First-principles data

α-zirconium; DFT-PBEsol; longitudinal acoustic velocity (v_L) 4.61 km/s; S-wave velocity V_S 2.20 km/s; T_Debye 260 K; vs experimental value: longitudinal speed of sound 4.65 km/s (polycrystal, 293 K), transverse speed of sound 2.3 km/s, Debye temperature 291 K (α (hcp))
chromium(II) fluoride (CrF2) (P21/c); DFT-PBEsol; length of lattice vector a 3.636 Å; lattice parameter b 4.585 Å; unit-cell parameter c 5.436 Å; angle β between lattice vectors a and c 120.57 deg; vs experimental value: a = 3.505 Å (diffraction cell quoted from ICSD 31827, on the paper's own axes)
K3GdF6 (P21/c); revPBE+D3; formation enthalpy -3.31 eV/atom
millerite (NiS) (R3m); MACE-MPA-0 (a learned potential that was trained on PBE), at its own relaxed structure and not DFT's; average volume per atom 13.9 A^3/atom; vs experimental value: volume 13.96 Å³/atom (diffraction)